## CsMnTe2 (space group I-4m2, #119)
PBE results
highest magnetic moment on any atom: 3.84 Bohr magnetons
saturation magnetization: 0.31 T
absolute value of the spin polarization at EF: 100 %
energy change from FM to the most stable non-FM ordering: 23 meV per magnetic atom

## LaAu2Sn (space group R-3m, #166), spin-restricted
r²SCAN results
heat of formation: -0.8 eV/atom

## K2TiO3 (potassium metatitanate) (space group Cmcm, #63)
HSE06 results
theoretical minimum direct band gap: 5.28 eV
ρ: 3.02 g/cm3
E_compound − E_competing phases: -33 meV per atom
expt.: density 3.1 g/cm³ (orthorhombic, 298 K)

## LiBeBO3 (space group P-6c2)
r²SCAN results
theoretical E_gap: 5.5 eV

## PtTeSe (space group P21)
HSE06 results
theoretical minimum direct band gap: 1.69 eV

## Y2Fe3Co (space group P63/mmc)
PBE results
heat of formation: -0.1 eV/atom

## Th4IrAs3 (space group P4/nmm, #129)
r²SCAN results
ρ: 10.43 g/cm3
cohesive energy: 6.36 eV/atom
total density of states (TDOS) at EF: 0.653 per eV per atom

## Ni2FeGe (space group Fm-3m)
r²SCAN results
average volume per atom: 12 Å³/atom

## Zr2N (space group P2/m)
r²SCAN results
magnetization M: 0.0 μB per atom

## YAgS2 (space group P212121, #19)
HSE06 results
theoretical E_gap: 2.5 eV

## LiPO3 (lithium metaphosphate) (space group Ibam, #72)
HSE06 results
heat of formation: -2.4 eV/atom
expt.: LiPO3 (monoclinic, P2/c): formation enthalpy -1254.8 kJ/mol (298 K)

## high-temperature V3O5 (space group C2/c)
r²SCAN results
highest magnetic moment on any atom: 1.43 Bohr magnetons
saturation magnetization: 0.72 T
absolute value of the spin polarization at EF: 100 %
energy change from FM to the most stable non-FM ordering: 43 meV per magnetic atom
expt.: V3O5 (P2/c): ordered moment 0.67 μB (for V, 1.5 K, neutron powder diffraction)

## Sr2SnS4 (space group Ama2, #40)
r2SCAN+rVV10 results
G: 19 GPa
Young's modulus: 50 GPa

## RbAuSe (space group Cmcm)
PBE results
average volume per atom: 36 Å³/atom
expt.: volume 31.76 Å³/atom (diffraction)

## AlMoO(PO4)2 (space group P4/ncc)
r2SCAN+U results
ρ: 3.23 g/cm3
E_compound − E_competing phases: -11 meV per atom

## LiCr2O4 (space group Pmc21, #26), double counting: following, kelvin: 600
PBEsol+DMFT at 600 K results
spectral weight on magnetic ions normalised to the total at the poorer edge of the DMFT energy gap, assigned 0 if there is no gap or a broad band sets it: 62 %
mean persistent Cr moment (DMFT): 2.4 Bohr magnetons